DFT results

When Zn2AsN3 (space group Cmc21) is calculated with r2SCAN, the shear elastic modulus is 88 GPa and the E-modulus is 226 GPa.
When Sn4SbTe7 (space group P-3m1) is calculated with r2SCAN+rVV10, the volume per atom is 32.1 Å3/atom.
When ordered Mg0.8Hg0.2S (space group I4/m, No. 87) is calculated with r2SCAN, the D_calc is 4.12 g/cc, the decomposition energy ΔEd (compound minus competing phases) is 70 meV per atom and the E_coh per atom is 3.53 eV/atom.
We ran r2SCAN on Y2Au2Sn (space group P42/mnm, No. 136) and found that its formation energy per atom is -0.92 eV/atom.
When GeIr3Te2 (space group P-3m1, No. 164) is calculated with r2SCAN, intrinsic part, bands filled at 300 K, the spin Hall conductivity (r2SCAN) is 332 ħ/e S/cm and the r2SCAN spin Hall conductivity with spin polarization parallel to the spin current is 104 ħ/e S/cm.
When Bi2Ge4Se7 (space group R-3m, No. 166) is calculated with r2SCAN+D4, the bulk modulus is 32 GPa.
When Li2CN2 (space group R-3, No. 148) is calculated with r2SCAN, the min ω_opt(Γ) is 55 cm^-1.
When Mg3Sb2 (space group P2/m, No. 10) is calculated with r2SCAN, the shear elastic modulus is 13 GPa and the E-modulus is 36 GPa. In the lab, Mg3Sb2 (P-3m1) shows a shear modulus of 15.7 GPa (resonant ultrasound spectroscopy) and a Young's modulus of 41 GPa (approximate value).